First-principles data

AuSe (gold selenide) (C2/m) was studied in HSE06+D3, where its average volume per atom equals 22 Å^3/atom. Measurements on it find a volume of 23.02 Å³/atom (diffraction).